When Ca3Ti2O7 (space group Cmc21) is calculated with hybrid DFT (HSE06), the calculated min. direct gap is 4.11 eV and the calculated band gap in the presence of spin-orbit coupling is 4.06 eV. When Ca3Ti2O7 (Cmc21) is measured, the band gap is 3.94 eV (single crystal, 300 K, optical absorption).

We ran hybrid DFT (HSE06) on Cl8 H2 Nb1 Tl1 (space group P-1, no. 2) and found that its calculated min. direct gap is 3.16 eV, its calculated band gap in the presence of spin-orbit coupling is 3.02 eV and its calculated spin-orbit-corrected direct band-gap energy is 3.14 eV.

When ordered Mg0.25Hg0.5Cd0.25S (space group I-42m, no. 121) is calculated with hybrid DFT (HSE06), the calculated min. direct gap is 1.73 eV, the calculated band gap in the presence of spin-orbit coupling is 1.72 eV and the calculated spin-orbit-corrected direct band-gap energy is 1.72 eV.

We ran hybrid DFT (HSE06) on Cl2 Pt1 S2 (space group C2/m, no. 12) and found that its calculated min. direct gap is 1.44 eV, its calculated band gap in the presence of spin-orbit coupling is 1.49 eV and its calculated spin-orbit-corrected direct band-gap energy is 1.50 eV.

We ran hybrid DFT (HSE06) on Ag1 C2 O6 Tl1 (space group R-3, no. 148) and found that its calculated min. direct gap is 2.35 eV, its calculated band gap in the presence of spin-orbit coupling is 2.27 eV and its calculated spin-orbit-corrected direct band-gap energy is 2.31 eV.

We ran hybrid DFT (HSE06) on KCrP2Se5S2 (space group C2) and found that its calculated min. direct gap is 2.67 eV.

When BaUNbO6 (space group P-31c) is calculated with hybrid DFT (HSE06), the calculated min. direct gap is 3.32 eV.

When Cl8 K1 Sb1 Sr2 (space group P2/m, no. 10) is calculated with r2SCAN+rVV10, the calculated min. direct gap is 3.34 eV and the calculated band gap in the presence of spin-orbit coupling is 3.22 eV.

We ran hybrid DFT (HSE06) on Br7 Na2 Rb1 Sn2 (space group Imm2, no. 44) and found that its calculated min. direct gap is 1.57 eV, its calculated band gap in the presence of spin-orbit coupling is 1.38 eV and its calculated spin-orbit-corrected direct band-gap energy is 1.38 eV.

When Br4 Co1 Tl1 (space group P-1, no. 2) is calculated with hybrid DFT (HSE06), the calculated min. direct gap is 0.49 eV.

When PbCoPaO5 (space group C2/c) is calculated with hybrid DFT (HSE06), the calculated min. direct gap is 2.83 eV and the calculated band gap in the presence of spin-orbit coupling is 2.71 eV.

We ran hybrid DFT (HSE06) on CsAu2AsSe4 (space group I222) and found that its calculated min. direct gap is 1.52 eV, its calculated band gap in the presence of spin-orbit coupling is 1.49 eV and its calculated spin-orbit-corrected direct band-gap energy is 1.49 eV.

We ran hybrid DFT (HSE06) on CuGa2GeO6 (space group P1) and found that its calculated min. direct gap is 3.84 eV.

When K2 Mg3 O4 (space group C2/c, no. 15) is calculated with hybrid DFT (HSE06), the calculated min. direct gap is 4.60 eV and the calculated band gap in the presence of spin-orbit coupling is 4.56 eV.

We ran DFT (r2SCAN) on gamma-Cd(OH)2 and found that its calculated min. direct gap is 2.41 eV.

When K1 Rh1 Te2 (space group R-3m, no. 166) is calculated with hybrid DFT (HSE06), the calculated min. direct gap is 1.36 eV, the calculated band gap in the presence of spin-orbit coupling is 0.65 eV and the calculated spin-orbit-corrected direct band-gap energy is 1.22 eV.

We ran hybrid DFT (HSE06) on SrGeOS (space group Pbcm) and found that its calculated min. direct gap is 3.23 eV and its calculated band gap in the presence of spin-orbit coupling is 3.05 eV.

We ran hybrid DFT (HSE06) on Cu1 Pb1 S1 Sc1 Se2 (space group Cmcm, no. 63) and found that its calculated min. direct gap is 2.19 eV, its calculated band gap in the presence of spin-orbit coupling is 1.64 eV and its calculated spin-orbit-corrected direct band-gap energy is 2.05 eV.

When Ca1 Hf1 O6 Ru1 (space group P-31c, no. 163) is calculated with hybrid DFT (HSE06), the calculated min. direct gap is 0.52 eV.

When Cl4 K1 Tl1 (space group I4_1/a, no. 88) is calculated with hybrid DFT (HSE06), the calculated min. direct gap is 3.65 eV, the calculated band gap in the presence of spin-orbit coupling is 3.64 eV and the calculated spin-orbit-corrected direct band-gap energy is 3.64 eV.

When Na4Cd3(CO3)4(OH)2 (space group P21/c) is calculated with hybrid DFT (HSE06), the calculated min. direct gap is 4.93 eV and the calculated band gap in the presence of spin-orbit coupling is 4.81 eV.

We ran hybrid DFT (HSE06) on Ga2 H12 N3 O12 P3 (space group C2/c, no. 15) and found that its calculated min. direct gap is 6.24 eV and its calculated band gap in the presence of spin-orbit coupling is 6.24 eV.

We ran hybrid DFT (HSE06) on Np3 O14 Rb2 Te2 (space group P-1, no. 2) and found that its calculated min. direct gap is 3.38 eV.

When Al1 Cl6 Cr1 (space group C2, no. 5) is calculated with hybrid DFT (HSE06), the calculated min. direct gap is 4.09 eV.